We ran HSE06 on ordered Al0.5Ga0.5Sb (space group P3m1, no. 156) (3 + 3 superlattice) and found that its calculated bandgap energy is 1.12 eV.
When VIr2Ga (space group Fm-3m) is calculated with r²SCAN, the net magnetization is 0.50 μB/atom.
We ran r²SCAN on InGa3P2Sb2 (space group P-4m2, no. 115) and found that its enthalpy of formation is -0.27 eV per atom.
When In2Ga3As4Sb (space group R3m) (-2% biaxial strain in the (0001) plane) is calculated with r²SCAN, the relative change in the (0001) interplanar spacing is 1.022 %.
We ran PBEsol+D3(BJ) on GaPSe4 (space group P-42c) (at 0.5 GPa) (remark: doubtful: it relaxed to a cell whose proportions differ from the given one's by over 8%) and found that its mean atomic volume is 24.5 Å³ per atom.
We ran r2SCAN+SOC on Hf3Sb2 (space group R-3m, no. 166) and found that its mean atomic volume is 24.0 Å³ per atom.
We ran PBEsol on tantalum nitride (space group Cmcm, no. 63) and found that its electron-phonon coupling constant λ is 0.418 and its electron mean free path λ (300 K) is 10.63 nm.
We ran r2SCAN+D4 on SiSeS (space group P21, no. 4) and found that its mean atomic volume is 25.0 Å³ per atom.
When SrCu2O2 (space group I41/amd) (+1.5% biaxial strain in the (001) plane, other dimensions held) is calculated with r²SCAN, the calculated bandgap energy is 2.13 eV. As measured, SrCu2O2 (I41/amd) has an optical gap of 3.34 eV (at an unstated temperature, by spectroscopic ellipsometry, on a polycrystal).
We ran HSE06 on LaScP (space group I4/mmm, no. 139) and found that its calculated bandgap energy is 0.00 eV.
We ran LDA on pyrite-type zinc peroxide and found that its calculated bandgap energy is 2.11 eV. In experiments on ZnO2 (Pa-3), the band gap is 4.6 eV (nanostructure, optical absorption).
When V2Co3 (space group I4/mmm) is calculated with PBEsol+SOC, the net magnetization is 0.37 μB/atom.
When ordered Mg0.5Zn0.5Se (space group P-4m2, no. 115) (+1.5% shear strain between [100] and [001]) is calculated with r²SCAN, the energy relative to the unstrained structure is 0.528 meV per atom and the shearing stress is 0.456 GPa.
When In2Al2GaSb4As (space group Imm2) is calculated with BEEF-vdW, the mean atomic volume is 31.8 Å³ per atom.
We ran PBEsol on CaSn2Sb (space group P4/mmm) and found that its DOS within ~0.2 eV of E_F is 0.507 states/eV per atom.
We ran HSE06 on 1T-platinum ditelluride and found that its mean atomic volume is 25.2 Å³ per atom. Experimentally, PtTe2 (P-3m1) has a volume of 24.43 Å³/atom (diffraction).
We ran PBEsol on yttrium tantalate (space group Cmc21, no. 36) and found that its frequency of the lowest Γ-point optical mode (negative values denote imaginary frequencies) is 69.89 1/cm, its mean clamped-ion dielectric constant is 4.874 and its static refractive index n(0) averaged over directions is 2.208.
We ran r²SCAN on MgPb2SnS4 (space group P2/m) (remark: without LO-TO splitting) and found that its highest optical phonon frequency at Γ is 248 1/cm.
We ran PBEsol on LaNiAl (space group C2/m, no. 12) and found that its mean atomic volume is 20.2 Å³ per atom.
We ran PBEsol on LaYSbTe (space group R3m, no. 160) (remark: without LO-TO splitting) and found that its highest optical phonon frequency at Γ is 170 1/cm.
When W2S (space group P4/nmm, no. 129) (on the lattice of Nb2S) is calculated with r2SCAN+D3(BJ), the calculated bandgap energy is 0.00 eV.
We ran SCAN+rVV10 on V6Mo3MnCr2 (space group Cmmm) (-1.2% uniaxial strain along [010]) and found that its DOS within ~0.4 eV of E_F is 0.747 states/eV per atom.
When Ta2W4Mo (space group R-3m) (+1.6% uniaxial strain along [0001]) is calculated with PBEsol, the DOS within ~0.2 eV of E_F is 0.382 states/eV per atom, the energy relative to the unstrained structure is 3.602 meV per atom and the σ (uniaxial, tension positive) is 4.169 GPa.
We ran PET-OMat-S (machine-learned potential) on TaTi2SiC4 (space group P3m1, no. 156) and found that its enthalpy of formation is -0.11 eV per atom.
When CsAgO2 (space group C2/c, no. 15) is calculated with r²SCAN (remark: without LO-TO splitting), the highest optical phonon frequency at Γ is 592 1/cm.
When ZrRh3 (space group R-3m) is calculated with r2SCAN+SOC, the mean atomic volume is 15.2 Å³ per atom. As measured, ZrRh3 (Pm-3m) has a volume of 14.68 Å³/atom (diffraction).
We ran PBEsol+D4+SOC on Ca2SeF2 (space group I4/mmm, no. 139) and found that its directionally averaged hole effective mass (harmonic mean) is 0.682 mₑ.
When Eu4SSe2Te (space group Cmmm, no. 65) is calculated with r²SCAN (remark: without LO-TO splitting), the highest optical phonon frequency at Γ is 203 1/cm.
When InGaAsSb (space group Pmm2) is calculated with MACE-MPA-0+D3(BJ) (machine-learned potential) (remark: without LO-TO splitting), the highest optical phonon frequency at Γ is 234 1/cm.
When Ta2NbWC3 (space group R3m, no. 160) is calculated with PET-OMat-S (machine-learned potential), the bulk modulus B_0 is 275 GPa.
When Sr3CaSn2O8 (space group Pm, no. 6) is calculated with vdW-DF3-opt1, the mean atomic volume is 14.3 Å³ per atom.
When Ga2AlN2Sb (space group Cm, no. 8) is calculated with PET-OMat-S (machine-learned potential), the enthalpy of formation is -0.31 eV per atom.